Mg4NiCu(101) surface (space group P4/mcc) (4.0 Å film) was studied in r2SCAN meta-GGA, where its mean distance to the closest neighbouring atom equals 2.479 Å, its film thickness (nucleus to nucleus) equals 2.743 Å and its minimum distance between any two atoms equals 2.291 Å.

CaAuAl(10-10) surface (space group P-62m) (18.5 Å film) was studied in SOGGA, where its surface formation energy equals 1.04 J m-2.

Within vdW-DF-cx, magnesium metagermanate ilmenite(10-11) surface (12.3 Å film) (remark: doubtful: it includes the strain energy of another functional's geometry) is found to have a surface formation energy of 1.93 J m-2.

Within DFT-LDA, a lead atom occupying a tantalum lattice site (PbTa) (site 3 of 3) in Ta5W3 (space group P4/mmm) (1 in 20) (remark: doubtful: it includes the strain energy of another functional's geometry) is found to have a ΔE_sub of 2.46 eV.

Within HSE06 hybrid DFT, a neutral Te-on-Zn antisite (next to 3 Se and 1 Te) in Zn2SeTe (space group R3m) (28-atom cell) is found to have a mean radial displacement of the defect's first coordination shell (positive outward) of 0.281 Å and a largest displacement magnitude among host-lattice atoms of 0.342 Å.

Within DFT-LDA, the neutral oxygen vacancy (VO) in strontium gallate (space group I-42d) (28-atom cell, from the pure elements) (remark: doubtful: it includes the strain energy of another functional's geometry) is found to have a formation energy of 4.97 eV.

indium antimonide-I was studied in r2SCAN0 (remark: doubtful: differences from other cells or methods may come from unequal k-meshes, smearings or other settings), where its calculated largest energy gap near the Fermi level equals 1.550 eV and its calculated HOMO-LUMO gap equals 1.550 eV. When InSb (F-43m) is measured, the band gap is 0.17 eV (sphalerite, 300 K, direct).

Within PET-OMAD-S (machine-learned potential), Ti5Se3S (space group Cm) is found to have a B_0 of 89 GPa.

Within N12-SX, neutral antisite germanium on the tin sublattice (GeSn) (site 2 of 3) in Sn3Ge3Se5Te (space group P3m1) (36-atom cell) is found to have a calculated largest energy gap near the Fermi level of 0.358 eV and a calculated HOMO-LUMO gap of 0.358 eV.

A sulfur atom occupying a selenium lattice site (SSe) (next to 3 Ta) in ZrTaSe4 (space group P-3m1) (1 in 16) was studied in vdW-DF3-opt1, where its ΔE_sub equals -0.50 eV.

Within r2SCAN+rVV10, V4N3 (space group I4/mmm) is found to have a N(E) within ~0.4 eV of E_F of 0.597 states/eV per atom.

Within r2SCAN meta-GGA, CaGe2O5 (space group Pbam) is found to have a lattice parameter along the a axis of 7.323 Å, a lattice constant b of 8.316 Å and a cell length c of 5.734 Å. When CaGe2O5 (Pbam) is measured, a = 7.306, b = 8.268, c = 5.714 Å (single crystal, 298 K, single-crystal X-ray diffraction, on the paper's own axes).

Within r2SCAN meta-GGA, a lithium atom occupying a magnesium lattice site (LiMg) in CaMgScIn (space group F-43m) (1 in 8) is found to have a lattice parameter along the a axis of 7.391 Å, a doped-site bond distance d_avg, averaged over the 8 nearest neighbours of 3.178 Å and a change in cell volume per atom of -0.244 %.

HfNi2B2 (space group I4/mmm) was studied in r2SCAN meta-GGA, where its lattice parameter along the a axis equals 3.406 Å and its cell length c equals 8.702 Å.

Neutral antisite copper on the palladium sublattice (CuPd) (site 3 of 3) in CaPd6Cu6 (space group C2/m) (26-atom cell) was studied in DFT (PBEsol), where its N(E) within ~0.4 eV of E_F equals 0.373 states/eV per atom.

Within GW (G0W0 from r2SCAN), BaCa2MgSi2O8 (space group P-3) is found to have a calculated largest energy gap near the Fermi level of 7.549 eV and a calculated HOMO-LUMO gap of 7.549 eV.